DFT results

r²SCAN predicts that a (111) slab of Tb₂Mg₃Ni₂ (Cmmm) (no spin) has a work function Φ of 3.56 eV.
AMSET without the carriers' screening of phonons (r2SCAN's bands fitted to HSE06's, with spin-orbit coupling) gives Sr3Al2As4 (C2/c) a fraction of electron scattering due to polar phonons in the pure crystal at 600 K of 98 %, a ratio of the maximum n-type power factor along the best axis to the worst-axis power factor at the same carrier concentration (AMSET, 600 K) of 1.4, a (S²σ)_max along the best-performing axis (n-type, T = 600 K, AMSET) of 10.3 μW/(cm K²), an electrical conductivity at an electron concentration of 10¹⁹ cm⁻³ and 600 K (AMSET) of 14 S/cm and an electron mobility at n = 10¹⁹ cm⁻³ and 600 K (AMSET) of 9 cm²/Vs.
PBEsol gives Y₃Zr₂N₄ (P-3m1) an average volume per atom of 14.8 Å³/atom.
r²SCAN predicts that NbVCo (Cmcm) (wavelength: 555, thickness: 200) has a b* value of -1, a C* value in CIELAB colour space of 1, a flat-surface absorptance averaged over the solar spectrum of 37 %, a visible light transmission (VLT) at 200 nm film thickness of 0.00 %, a bandwidth of hyperbolic dispersion of 0.00 eV and a reflectivity difference ΔR between polarisations at λ = 555 nm of 1 points.
r²SCAN predicts that BiZn2VO6 (Pnma) has an average volume per atom of 13.1 Å³/atom.
r²SCAN predicts that chalcopyrite zinc silicon phosphide has an average volume per atom of 18.9 Å³/atom.
r²SCAN gives CrVO4-type indium vanadate a BTE-calculated LTC along the a axis at 300 K using r2SCAN of 14.86 W/m·K, a κL along b at 300 K (r2SCAN, phonon BTE) of 9.25 W/m·K, a κL along c at 300 K (r2SCAN-BTE) of 11.43 W/m·K, a r2SCAN BTE mean free path Λ50 at 50% thermal conductivity accumulation at 300 K of 79.4 nm, an average lattice thermal conductivity κL at 300 K without isotope scattering (Boltzmann transport equation, r2SCAN) of 11.86 W/m·K and a Γ_4ph/Γ_total of heat-carrying phonons at 300 K (r2SCAN, BTE) of 6.6 %.
HSE06 predicts that orthorhombic lanthanum gallate has a calculated direct gap Eg^dir of 5.56 eV, a calculated band gap including spin-orbit coupling of 5.45 eV, a mass density of 7.23 g/cc and a decomposition energy ΔEd (compound minus competing phases) of 14 meV/atom. Experimentally, LaGaO3 (Pnma) has a band gap of 4.4 eV and a density of 7.208 g/cm³ (perovskite, from unit-cell volume).